| Compound | Symmetry | System | Functional | Remark | Highest zone-center phonon frequency [cm-1] | observed |
|---|---|---|---|---|---|---|
| CdIn₄Sb₄S | R3m, no. 160 | - | DFT-PBEsol | without LO-TO splitting | 287 | - |
| Ca₂LaAgF₈ | I4/mmm, no. 139 | - | r2SCAN+D4 | without LO-TO splitting | 424 | - |
| HfAl₂Si | I4/mmm, no. 139 | - | hybrid DFT (HSE06) | without LO-TO splitting | 342 | - |
| BaEu₄Sc | P4/mmm, no. 123 | - | DFT (r2SCAN) | without LO-TO splitting | 145 | - |
| seifertite (silica) | - | - | DFT-PBEsol | without LO-TO splitting | 902 | SiO2 (rutile (stishovite), P42/mnm): highest zone-centre phonon 967 cm⁻¹ (Raman scattering) |
| ZnPbBi2 | I-42d | - | hybrid DFT (HSE06) | without LO-TO splitting | 164 | - |
| MgCdSc₈Zr₂ | I4/mmm, no. 139 | +0.8% biaxial strain in the (110) plane | PET-OMat-S (machine-learned potential) | without LO-TO splitting | 240 | - |
| SrHgSn | P6₃mc, no. 186 | +1% uniaxial strain along [0001] | DFT-PBEsol | without LO-TO splitting | 137 | - |
| Na₃AlGa₂O₆ | C2/m, no. 12 | - | DFT-PBEsol | without LO-TO splitting | 571 | - |
| In₅As₂Sb₃ | R3m, no. 160 | - | PET-OMAD-S (machine-learned potential) | without LO-TO splitting | 208 | - |
| RbKAuAs | Ama2, no. 40 | at 6 GPa | DFT (r2SCAN) | without LO-TO splitting | 240 | - |
| cadmium sulfide | R3m, no. 160 | +2.25% biaxial strain in the (0001) plane, other dimensions held | DFT-PBEsol | without LO-TO splitting | 278 | CdS (F-43m): highest zone-centre phonon 246 cm⁻¹ (film, 4.1 nm, 100 K, in situ resonant Raman) |